Calculated properties

Formula; Space group; Case; Method; Remark; Result; experiment
Al1 N3 Sc2; I4/mmm; ε_[001] = +0.75%, uniaxial; PET-MAD-S 1.6 (machine-learned potential); -; "strain energy 0.621 meV/atom; tension-positive uniaxial stress 2.497 GPa"; -
Cd2 Hg2 Mg2 S5 Te1; C2; -; HSE06 hybrid DFT; -; "shortest center-to-vertex distance in the Cd coordination polyhedron 2.531 angstrom; largest Cd–ligand distance in the first coordination shell 2.577 angstrom"; -
Al1 Bi1 O2 S1; P4mm; -; r2SCAN meta-GGA; -; directionally averaged hole effective mass (harmonic mean) 0.580 m0; -
Ruddlesden-Popper Ba2ZrO4; I4/mmm; at a pressure of 6 GPa; r2SCAN meta-GGA; without LO-TO splitting; top zone-centre optical mode 564 cm^-1; -
As1 Rh1 Zr1; F-43m; -; SCAN; -; V/N 18 Å3/atom; -
Cu1 Ni1 Sb2 Sr2; P-6m2; biaxial ε∥ = -2.4%, (0001) plane; DFT (PBEsol); -; lowest q = 0 optical phonon frequency ν_opt (minus sign if imaginary) 63.76 cm^-1; -
Ge2 Sc1; Cmcm; ε_[001] = +3.6%, uniaxial; PET-OMAD-S (machine-learned potential); -; "strain energy 8.534 meV/atom; tension-positive uniaxial stress 4.349 GPa"; -
B3 BeTe; -; strained +2.25% in shear between [110] and [001]; GFN1-xTB (tight binding); without LO-TO splitting; top zone-centre optical mode 634 cm^-1; BeTe (F-43m): highest zone-centre phonon 461 cm⁻¹ (film, Raman scattering)
CuAu-ordered CuGaS2; P-4m2; -; r2SCAN meta-GGA; -; "directionally averaged hole effective mass (harmonic mean) 0.431 m0; Hill-averaged shear modulus GH 38.62 GPa; polycrystalline Young's modulus (Hill) 100.9 GPa; C11 150.9 GPa; C12 41.68 GPa; C13 69.89 GPa"; CuGaS2 (I-42d): hole mass 0.69 m_e (single crystal, Hall-effect analysis)
Hf1 S6 Sn1 Zr1; Cm; -; HSE06 hybrid DFT; -; theoretical Eg 1.5 eV; -
Na1 O1; C2/m; -; r2SCAN meta-GGA; -; "density 2.396 g cm⁻³; ⟨dNN⟩ 1.915 angstrom; a-axis length 6.476 angstrom; length of lattice vector b 4.178 angstrom; cell length c 4.376 angstrom; β (conventional cell) 114.1 deg"; Na1 O1 (P-62m): density 2.55 g/cm³ (293 K)
As1 Ga5 Sb4; Cm; -; DFT (PBEsol); -; V/N 27 Å3/atom; -
Ti1 Zn2 Zr1; P4mm; -; r2SCAN+rVV10; -; "near-Fermi-level density of states (DOS, window half-width ≈ 0.2 eV) 0.761 states/eV per atom; ⟨vF⟩ 3.057 10⁵ m/s"; -
Li3 Na3 Po2 Te1; Imm2; uniaxial [001] strain of +2.25%, laterally clamped; HISS+SOC; -; theoretical Eg 2.0 eV; -
In1 Rh1 Ru1 Ti1; F-43m; -; PET-MAD-S 1.6 (machine-learned potential); -; bulk modulus B 196 GPa; -
In1 N2 Sc1; I41/amd; -; r2SCAN meta-GGA; -; CBM effective mass 0.22 m0; -
Al1 In1 N4 Sc2; P4mm; biaxial ε∥ = +1.5%, (001) plane; PET-OMat-S (machine-learned potential); -; V/N 11 Å3/atom; -
NiZn8; I4/mmm; -; DFT-LDA; -; near-Fermi-level density of states (DOS, window half-width ≈ 0.2 eV) 0.299 states/eV per atom; -
Ca4As2HI; R-3m; -; DFT (PBEsol); -; theoretical min. direct gap 1.722 eV; -
Fe1 Ni9 Sn2; Immm; -; PBEsol+DMFT; -; "long-time d-shell moment in the paramagnet (maximum over sites) 2.478 Bohr magnetons; largest instantaneous d-shell moment m_inst 2.716 Bohr magnetons"; -
Sn1 Sr4 Te5; I4/mmm; -; SCAN+rVV10; -; theoretical Eg 0.9 eV; -
Al2 As2 Ga1 Sb1; P1; -; TPSS; -; V/N 25 Å3/atom; -
Cu4 Ge1 Mg2 Zr1; P4/mmm; -; DFT (PBEsol); -; "near-Fermi-level density of states (DOS, window half-width ≈ 0.2 eV) 0.388 states/eV per atom; Hill-averaged shear modulus GH 49.52 GPa; polycrystalline Young's modulus (Hill) 127.3 GPa; C11 165.7 GPa; C12 47.43 GPa; C13 79.73 GPa"; -
Fe3PbSn2; P6/mmm; -; r2SCAN meta-GGA; not the ground state; magnetic moment per atom 1.2 μ_B/atom; -